Computed values

At the PET-OMAD-S (machine-learned potential) level, 3R-AgInO₂ (biaxially strained by -1.2% in the (10-10) plane) shows a minimum optical phonon frequency ω_min at the Γ point (imaginary modes negative) of 77.74 cm^-1.

At the DFT-PBEsol level, Ni₂InSb [Pmn2₁, No. 31] (uniaxially strained by -3% along [010]) shows a mean density of states in a window of roughly ±0.2 eV centred on E_F of 0.323 states/eV per atom, a total energy per atom referenced to zero strain of 2.203 meV per atom and a longitudinal stress in uniaxial tension (+) or compression (−) of -0.956 GPa.

At the DFT-PBE level, WZ InAs (remark: doubtful) shows a single-crystal elastic constant C44 of 19.94 GPa, a Voigt-Reuss-Hill Poisson ratio ν_VRH of 0.291, an empirically estimated Vickers hardness of 3.550 GPa, a longitudinal sound velocity v_l (polycrystalline) of 3.872 km/s, an isotropic aggregate V_S of 2.103 km/s and a Θ_D (elastic) of 225.8 K. Measurements on InAs (F-43m) find a Poisson's ratio of 0.28 (polycrystal), a longitudinal speed of sound of 4.28 km/s and a transverse speed of sound of 2.35 km/s. Measurements on InAs (cubic, F-43m) find a Debye temperature of 251 K. Measurements on InAs (sphalerite, F-43m) find a Vickers hardness of 3.3 GPa.

According to SevenNet-l3i5 (machine-learned potential), Zn₂PbGeO₆ [R3, No. 146] has an average volume per atom of 11.5 Å^3/atom.

According to DFT-PBEsol, HfZrSi₂ [P2₁/m, No. 11] has a mean density of states in a window of roughly ±0.4 eV centred on E_F of 0.291 states/eV per atom and an energy relative to the Pmn21 ordering of 0.591 meV per atom.

At the LAK level, NiS [Fm-3m, No. 225] shows a magnetic moment of 0.00 μB/atom.

According to PW91, Pb₆S₅Se [P-6m2, No. 187] has an average volume per atom of 33.8 Å^3/atom.

According to DFT-PBE, TaTiCo₆Al₄ [Pmm2, No. 25] has a largest Ta–ligand distance in the first coordination shell of 2.560 Å.

According to DFT-PBE, rock-salt InSe [Fm-3m] has a theoretical density of 6.189 g/cm^3, a mean distance to the closest neighbouring atom of 2.962 Å, a cell length a of 5.925 Å and an average of the 6 shortest interatomic distances from the Se site of 2.962 Å. Measurements on InSe (phase not stated) find a density of 5.55 g/cm³.

At the DFT-PBE level, InGaSbAs [P3m1] shows a minimum optical phonon frequency ω_min at the Γ point (imaginary modes negative) of 39.33 cm^-1.

At the DFT-PBE level, Cr₄OTe₃Cl₄ [Pmm2, No. 25] shows a mean density of states in a window of roughly ±0.4 eV centred on E_F of 0.396 states/eV per atom, a spin polarization P close to the Fermi level of 76.38 % and a maximum site-projected spin moment of 3.803 Bohr magnetons.

According to SCAN, Li₂AuSn [F-43m, No. 216] (pressurized to 4.5 GPa) has a calculated E_g of 0.00 eV.

According to DFT-PBE, K₂NiF₄ [I4/mmm, No. 139] has an average volume per atom of 15.6 Å^3/atom. As measured, it has a volume of 14.99 Å³/atom (diffraction).

At the DFT-PBEsol level, Mg₄IBr₇ [Cm, No. 8] shows an average volume per atom of 26.8 Å^3/atom.

At the GFN1-xTB (tight binding) level, InGaAlP₃ [P3m1, No. 156] (remark: without LO-TO splitting) shows a highest Γ-point phonon frequency of 379 cm^-1.

According to DFT (r2SCAN), Ta₃MoSe₆ [R3, No. 146] (remark: doubtful: the average over energy may be far from the value at the Fermi level itself, and can even change the other way) has a mean density of states in a window of roughly ±0.2 eV centred on E_F of 0.599 states/eV per atom.

According to revTPSS, In₂GaAlO₆ [Cm, No. 8] (remark: doubtful) has a hole conductivity effective mass (directional harmonic mean) of 3.735 mₑ.

At the PET-OMat-S (machine-learned potential) level, Ti₂CoNiGe₂ [Pmn2₁, No. 31] (biaxially strained by +1.2% in the (001) plane) shows an average volume per atom of 14.1 Å^3/atom.

According to WC, In₅BN₆ [R3, No. 146] (remark: doubtful: the gap is so narrow that the bands may be inverted) has a CBM effective mass of 0.04 mₑ.

At the PET-MAD-S 1.6 (machine-learned potential) level, perovskite KTaO₃ shows a bulk modulus of 182 GPa. In experiments on it, the bulk modulus is 235 GPa (cubic perovskite, adiabatic).

According to rVV10, GaB₃N₂P₂ [Pmm2, No. 25] has a formation energy of -0.10 eV atom⁻¹.

At the PBE+D3(BJ) level, W₄S₃Se₅ [Cm, No. 8] (biaxially strained by -1.5% in the (100) plane) shows a largest Se–ligand distance in the first coordination shell of 2.529 Å and a lattice strain perpendicular to the (100) planes of 0.556 %.

According to DFT-PBEsol, beta-Si₃N₄ (biaxially strained by -1% in the (0001) plane) has a lattice strain perpendicular to the (0001) planes of 0.450 %.

According to DFT (r2SCAN), Ta₆GeSi [Pm-3, No. 200] (biaxially strained by +1% in the (001) plane) has a theoretical density of 14.44 g/cm^3, a mean distance to the closest neighbouring atom of 2.629 Å, a smallest first-neighbour distance of germanium of 2.864 Å, a largest Ge–ligand distance in the first coordination shell of 2.896 Å and a lattice strain perpendicular to the (001) planes of -0.757 %.